Simulation summary

Compound  Space group  System  Functional  Remark  Result  expt.
2H-TaS2  P63/mmc, No. 194  +1.2% uniaxial strain along [1-100]  rVV10  -  mean atomic volume 19.9 Å³/atom  unstrained TaS2 (P63/mmc): volume = 19.18 Å³/atom (diffraction)
Ag2Cu5  C2/c, No. 15  -  EAM (force field)  -  shear modulus (VRH average) 18.99 GPa; modulus of elasticity (Hill average) 53.92 GPa; Poisson's ratio (Voigt–Reuss–Hill average) 0.420; longitudinal wave speed cL in a polycrystal 3.867 km/s; transverse elastic wave velocity in the polycrystal 1.436 km/s; elastic Debye temperature θD 202.6 K  -
KLiNb2Se6  R3  -  AK13  doubtful  relative permittivity εr (electronic contribution, averaged over directions) 8.729; static refractive index n(0) averaged over directions 2.954  -
Fe5GaGe2  I4/mmm, No. 139  -  PBEsol+SOC  -  magnetization M 0.38 Bohr magnetons per atom  -
Ga5Au2SnSb  Imm2, No. 44  -  GGA-PBEsol  -  formation energy from the elements -0.08 eV/atom  -
Sc6TeO12  R-3  -  MACE-MPA-0 (machine-learned potential)  -  mean atomic volume 11.8 Å³/atom  -
wurtzite ZnS  P63mc, No. 186  -  r2SCAN meta-GGA  -  calculated energy gap 2.78 eV  band gap = 3.91 eV (2H, 2 K, gap at Gamma)
CoAu2In  Pmmm, No. 47  -  HSE06 hybrid DFT  -  electronic DOS in a window of about ±0.4 eV centered on the Fermi energy 0.272 states/eV per atom; highest spin moment of any atom 1.971 Bohr magnetons  -
MoRh5  Cmmm, No. 65  -  GGA-PBEsol  -  mean atomic volume 13.7 Å³/atom  -
Mg5PdIn  P4/mmm  -  GGA-PBEsol  -  formation energy from the elements -0.28 eV/atom  -
Pb2LiCuS2F2  P-4m2, No. 115  -  HSE06 hybrid DFT  -  conduction-band effective mass 0.37 m_e  -
K4WO5  I4  -1% biaxial strain in the (110) plane  r2SCAN meta-GGA  -  conduction-band effective mass 0.82 m_e  -
CaZrSiGeO7  P1  -2.4% biaxial strain in the (001) plane  PET-OMat-S (machine-learned potential)  -  mean atomic volume 13.0 Å³/atom  -
Cd6Co  R-3, No. 148  -  r2SCAN meta-GGA  doubtful: the cell isn't fully relaxed  mean atomic volume 20.3 Å³/atom  -
Ag2Te2Se  C2/m, No. 12  -  r2SCAN meta-GGA  -  mean atomic volume 26.3 Å³/atom  -
Se3Te2  Cc, No. 9  -  HSE06+D3(BJ)  -  calculated direct band gap 1.613 eV; hole effective mass mh* harmonically averaged over directions 0.757 m_e  Te0.4Se0.6 (alloy, P3121): band gap = 1.25 eV (film, transmittance and reflectance)